DFT results

At the r2SCAN+D3(BJ) level, InAl3Te4 (P63mc) shows a lattice constant a of 4.130 Å, a lattice constant c of 35.01 Å, a density of 4.536 g/cm³ and a mean distance to the nearest neighbour of 2.659 Å.
According to r²SCAN, Ti5C4N (Immm) ((010) biaxial strain, ε = +2.25%) has a lattice constant a of 3.120 Å, a lattice constant b of 4.265 Å, a lattice constant c of 15.61 Å, a density of 4.819 g/cm³, a mean distance to the nearest neighbour of 2.133 Å and a shortest distance from N to its first shell of neighbours of 2.133 Å.
According to r²SCAN, RuRhCo2Al4 (I4/mmm) ((001) biaxial strain, ε = +0.75%) has a lattice constant a of 4.153 Å, a lattice constant c of 11.52 Å, a density of 7.185 g/cm³, a mean distance to the nearest neighbour of 2.513 Å, a shortest distance from Ru to its first shell of neighbours of 2.552 Å and a longest distance from Ru to its first shell of neighbours of 2.552 Å.
According to HSE06+D3, C28H12F4N4O2S2 (P-1) (at 3 GPa) has a lattice constant a of 6.550 Å, a lattice constant b of 7.582 Å, a lattice constant c of 11.27 Å, a density of 1.888 g/cm³, a mean distance to the nearest neighbour of 1.233 Å and a shortest distance from F to its first shell of neighbours of 1.325 Å. Experimentally, C28H12F4N4O2S2 (P-1) has a = 7.971, b = 11.72, c = 7.066 Å (single crystal, 298 K, single-crystal X-ray diffraction, on the paper's own axes).